Computed values

DFT-PBEsol gives Li₂Sb (P6̄2m) (wavelength: 555, thickness: 10) a plasma energy (minimum over polarisation directions) of 0.84 eV, an E_p,mid/E_p,max of the three principal plasma energies of 0.10, a 555 nm reflectivity of 47 %, a plasmonic quality factor −ε_1/ε_2 at 555 nm of 0.00, a L* of 73 and a colour coordinate a* of -2.
PET-MAD, harmonic, on a structure that the potential relaxed and DFT didn't gives Li2NbRu (I4/mmm) (element: Li) a lowest zone-center optical phonon frequency (MLIP, imaginary shown as negative) of 133 1/cm, a highest zone-centre mode wavenumber from an ML force field neglecting LO/TO splitting of 470 1/cm, a lowest cell-doubling zone-boundary phonon frequency (MLIP, imaginary modes shown as negative) of -78 1/cm, a largest imaginary phonon frequency from a machine-learning potential (given as negative, 0 if none) of -78 1/cm and an upper limit of the phonon spectrum predicted by an ML potential of 479 1/cm.
r2SCAN+D4 gives As₂SeS₂ (Pna2₁) a mean atomic volume of 25.8 Å³ per atom.
DFT-r2SCAN predicts that CsRh₂As₂ (I4/mmm) has an average screening contribution to the Rh 3d5/2 shift of 0.25 eV.
DFT-r2SCAN predicts that Li₂B₂Se₅ (Cmme) (temperature: 300) has a four-phonon scattering rate of heat-carrying phonons normalized to their total rate at 300 K (Boltzmann equation, r2SCAN functional) of 17 % and a mean free path above which phonons carry half of the heat at 300 K (Boltzmann transport, r²SCAN) of 7.7 nm.
DFT-r2SCAN predicts that NbSiAs (P4/nmm) has a lowest principal value of ρ_e-ph at 300 K from the r2SCAN functional of 37.24 μΩ cm, a r2SCAN electrical resistivity anisotropy ratio (max/min) of 1.38, a ρ_ph(77 K) from Ziman's formula with r2SCAN of 5.26 μΩ cm, a r2SCAN relative temperature coefficient of the electron-phonon resistivity, d(ln ρ)/dT, at 300 K of 0.381 % per K, a r2SCAN Drude scattering time τ at 300 K of 26.1 fs and a ħω_p (r²SCAN) of 2.14 eV.
DFT-r2SCAN gives Si₂(CN₂)N₂ (Aea2) a conduction-band effective mass of 1.10 m_e.
DFT-r2SCAN gives PdH (R3̄m) a mean atomic volume of 9.4 Å³ per atom. In the lab, PdH (Fm-3m) shows a volume of 8.12 Å³/atom (diffraction).
DFT-r2SCAN gives L12 PdPt₃ a maximum local magnetic moment of 0.37 μB, a magnetisation μ_0M of 0.23 T and a magnitude of the spin polarization at the Fermi level of 32 %.
r2SCAN+rVV10 gives Tl₄SnSe₃ (I4cm) a heat of formation of -0.43 eV per atom.
DFT-r2SCAN predicts that Os2MoAl (Fm-3m) has a heat of formation of -0.19 eV per atom.
r2SCAN+D4 predicts that HgBr₂ (R3̄m) has a conduction-band effective mass of 0.29 m_e.
the Bethe-Salpeter equation (on r2SCAN's bands) gives H₃SI (R3m) a S_1 exciton binding energy (BSE) of 0.576 eV, an energy separation from S_1 to the first bright excitonic state of 0.000 meV, a first bright exciton's total oscillator strength of 25.65 per nm³, an oscillator strength f of the lowest-energy bright exciton, maximized over light polarization of 38.5 per nm³ and an E(S_1) − E(T_1) of 298.7 meV.
DFT-r2SCAN gives CsScMo₂O₈ (P3̄m1) a frequency of the strongest IR mode between 770 and 1250 cm⁻¹ of 798 1/cm, an intensity of the strongest IR band in the 770–1250 cm⁻¹ region relative to the total IR intensity at all frequencies of 58 %, an I_IR of the most intense line in the range 770–1250 cm⁻¹ of 6638 km/mol per formula unit and a volume-normalised total infrared band strength in the range 770–1250 cm⁻¹ of 35.64 km/mol per Å³.
DFT-r2SCAN gives CaPb₄(PO₄)₃(OH) (P6₃) a mean atomic volume of 13.8 Å³ per atom.
DFT-r2SCAN gives Lu₂UO₆ (Immm) a theoretical density of 10.49 g/cc, an E_hull (compound itself excluded from the hull) of -51 meV/atom and a cohesive energy of 7.16 eV per atom.